Simulation summary

According to r²SCAN, calcium peroxide (CaO₂) (Pa-3, cubic) has a mean atomic volume of 13.2 Å^3/atom.
At the PET-MAD-S 1.6 (machine-learned potential) level, TaOsP (P-62m, hexagonal) shows a minimum optical phonon frequency ω_min at the Γ point (imaginary modes negative) of 75.76 cm-1.
According to PBEsol, ZrWSi (Pnma, orthorhombic) (remark: without LO-TO splitting) has a top zone-centre optical mode of 405 cm-1.
According to PET-OMat-S (machine-learned potential), Ca₂N₂H (C2/c, monoclinic) has a maximum phonon frequency at Γ (simulation cell) of 1260 cm-1.
At the HSE06 level, HfV₃S₆ (R-3, rhombohedral) shows a ΔE_f of -1.08 eV atom⁻¹.
According to r²SCAN, Hf₆CO₂ (P-31m, trigonal) has a ρ of 13.22 g/cc, an average nearest-neighbor distance of 2.250 Å, a cell parameter a of 5.606 Å, a unit-cell parameter c of 5.144 Å and a ⟨d⟩ from the Hf site to its 3 NNs of 2.271 Å.
At the r²SCAN level, RbClF (I4/mmm) shows an ε_s of 7.7.
According to HSEsol, cotunnite HfO2 (Pnma) (-2% uniaxial strain along [010]) has a computed energy gap of 4.64 eV. In experiments on unstrained HfO2 (P21/c), the band gap is 5.9 eV.
According to r²SCAN+SOC, Hf₂ZrAgN (P4/mmm, tetragonal) has an electronic density of states near the Fermi level (within about 0.2 eV) of 0.445 states/eV per atom.
At the HSEsol level, Ti2HgI3Br (Cm) shows a computed energy gap of 0.37 eV.
According to SevenNet-l3i5 (machine-learned potential), B₅N₄As (I-4m2, tetragonal) (remark: doubtful: it relaxed to a cell whose proportions differ from the given one's by over 8%) has a mean atomic volume of 7.1 Å^3/atom.
At the PBEsol level, LuZr₄ (I4/m, tetragonal) shows a bulk modulus K of 84 GPa.